Computed values

crystal & symmetry & case & theory & remark & calculated smallest direct gap [eV] & experimental value \\
\hline
Rb2PdC2 & P-3m1 & (11-20) surface, 5.3 Å film & HSE06@PBE & - & 1.754 & bulk Rb2PdC2 (P-3m1): smallest direct gap = 2.77 eV (powder, diffuse reflectance) \\
In3As2Sb & I-4m2 & (100) surface, 6.6 Å film & DFT (PBEsol) & doubtful: the gap is so narrow that the bands may be crossed or inverted & 0.683 & - \\
(100) alpha-CdSO₄ surface & - & 9.9 Å film & HSE06@PBE & - & 4.888 & - \\
Ga$_{2}$Al$_{2}$P$_{3}$As & R3m, #160 & - & DFT (PBE) & - & 1.316 & - \\